## AlB2-type HfB$_2$
r2SCAN meta-GGA results
formation energy per atom: -1.07 eV per atom
experiment: formation enthalpy = -336.6 kJ/mol, or -1.163 eV/atom (hexagonal, 298 K)

## Mg$_2$HfB$_6$ (Cmmm, orthorhombic)
DFT (PBEsol) results
formation energy per atom: -0.43 eV per atom

## Gd2CoIrB4 (P21/m)
r2SCAN+rVV10 results
formation energy per atom: -0.60 eV per atom

## Cr$_5$C$_4$N (Amm2, orthorhombic)
r2SCAN meta-GGA results
formation energy per atom: -0.08 eV per atom

## NaAg$_3$Si$_2$O$_6$ (Pca2$_1$, orthorhombic)
r2SCAN+rVV10 results
formation energy per atom: -1.82 eV per atom

## BP (R3m, rhombohedral)
HSE06 hybrid DFT results
formation energy per atom: -0.49 eV per atom
experiment: BP (cubic, F-43m): formation enthalpy = -27.6 kcal/mol (298 K)

## ordered W$_{0.5}$Mo$_{0.5}$S$_2$ (P$\bar{6}$m2, hexagonal)
r2SCAN+rVV10 results
formation energy per atom: -0.95 eV per atom

## BaLaThCu$_3$Sb$_4$ (P1, triclinic)
r2SCAN+rVV10 results
formation energy per atom: -0.82 eV per atom

## LaPdAs (P6$_3$/mmc, hexagonal)
DFT (PBEsol) results
formation energy per atom: -1.26 eV per atom

## NaYF$_4$ (I4$_1$/amd, tetragonal)
r2SCAN meta-GGA results
formation energy per atom: -3.99 eV per atom
experiment: NaYF4 (alloy, P-6): formation enthalpy = -2311 kJ/mol (298 K, oxide melt solution calorimetry)

## Sn$_{11}$As$_4$ (F$\bar{4}$3m, cubic)
r2SCAN+rVV10 results
formation energy per atom: 0.02 eV per atom

## NbZnSi (Cmcm)
r2SCAN meta-GGA results
formation energy per atom: -0.28 eV per atom

## V$_3$N$_2$ (R$\bar{3}$c, rhombohedral)
r2SCAN meta-GGA results
formation energy per atom: -1.15 eV per atom

## Na$_3$CuH$_4$ (I$\bar{4}$2m, tetragonal)
HSE06 hybrid DFT results
formation energy per atom: -0.15 eV per atom

## ZnTe (P6$_4$22, hexagonal)
r2SCAN+rVV10 results
formation energy per atom: -0.39 eV per atom
experiment: ZnTe (zincblende, F-43m): formation enthalpy = -120.5 kJ/mol (298 K)

## InMoN$_2$ (P3m1, trigonal)
DFT (PBEsol) results
formation energy per atom: -0.33 eV per atom

## ordered Hg$_{0.75}$Cd$_{0.25}$O (P$\bar{4}$3m, cubic)
HSEsol results
formation energy per atom: -0.37 eV per atom

## CaAlSi$_4$ (R$\bar{3}$m, rhombohedral)
r2SCAN meta-GGA results
formation energy per atom: -0.20 eV per atom

## Ta$_2$NbVIr$_4$Ge$_4$ (I$\bar{4}$2m, tetragonal)
r2SCAN meta-GGA results
formation energy per atom: -0.67 eV per atom

## NiSi$_3$P$_4$ (Cm, monoclinic)
r2SCAN meta-GGA results
formation energy per atom: -0.14 eV per atom

## PtSi2O5 (Pnma)
HSE06 hybrid DFT results
formation energy per atom: -2.15 eV per atom

## Sc$_{10}$O$_6$Se$_9$ (C2/m, monoclinic)
r2SCAN+rVV10 results
formation energy per atom: -2.72 eV per atom

## Rb$_2$I$_3$O$_8$(IO$_3$) (P6$_3$, hexagonal)
HSEsol results
formation energy per atom: -0.63 eV per atom

## RbHgCd$_2$Te$_3$ (P4$_2$/mnm, tetragonal)
r2SCAN meta-GGA results
formation energy per atom: -0.63 eV per atom